Calculated properties

Q: What does PBEsol give for rhombohedral perovskite cesium germanium triiodide (+0.5% biaxial strain in the (11-20) plane)?
A: The cell volume per atom is 41.7 A^3/atom.
Measurements on unstrained CsGeI3 (R3m) find a volume of 42.79 Å³/atom (293 K, diffraction).

Task: estimate the WC result for an ultrathin sheet of HfTaSe₂Te₂.
Answer: DOS near E_F (about ±0.2 eV) 0.464 states/eV per atom

Task: estimate the PBE result for wurtzite boron arsenide in P6₃mc.
Answer: total (electronic + ionic) dielectric constant 9.8

Q: What does revPBE give for IrPdGeSi in Pm (+2.4% biaxial strain in the (100) plane, other dimensions held)?
A: The DOS near E_F (about ±0.2 eV) is 0.170 states/eV per atom.